DFT results

Compound; Space group; Case; measured; Method; Bulk modulus B0 [GPa]
SnTiS₂Se₂; P3m1; -; -; PET-OMat-S+D3(BJ) (machine-learned potential); 37
SiGe; Pmm2; -; -; Tersoff (force field); 86
HfZrN2; P4/mmm; -; -; DFT (PBE); 258
fluorite-type chromium dihydride; -; in the unit cell of VH₂; -; MACE-MPA-0 (machine-learned potential); 55
Fe2PtPd3Ni6; Pmm2; -; -; EAM (force field); 162
AlCoRhTi; Pmmm; -; -; PET-OMat-S (machine-learned potential); 173
WZ aluminum arsenide; -; -; AlAs (cubic, F-43m): bulk modulus = 78 GPa; GFN1-xTB (tight binding); 67
SrTaO3; Pm-3m; on the lattice of BaTaO3; -; MACE-MPA-0 (machine-learned potential); 138
Zn₃Hg₂CdS₆; Cm; -; -; SevenNet-l3i5+D3(BJ) (machine-learned potential); 64
HgCdSeTe; P3m1; -; -; PET-OMat-S (machine-learned potential); 37
Pb₃Si; R3m; -; -; DFT (PBE); 32
alpha-Sn; Fd-3m; -; bulk modulus = 43 GPa (diamond cubic (alpha)); DFT (PBEsol); 42
RuNb₂ZrSi₄; Pm; -; -; PET-OMAD-S (machine-learned potential); 176
MoWTa₂C₄; Amm2; -; -; PET-OMat-S (machine-learned potential); 315
BaGa5; P6/mmm; -; -; DFT (PBE); 38
Nb₃Zr₃CN₅; Cm; -; -; PET-OMAD-S (machine-learned potential); 255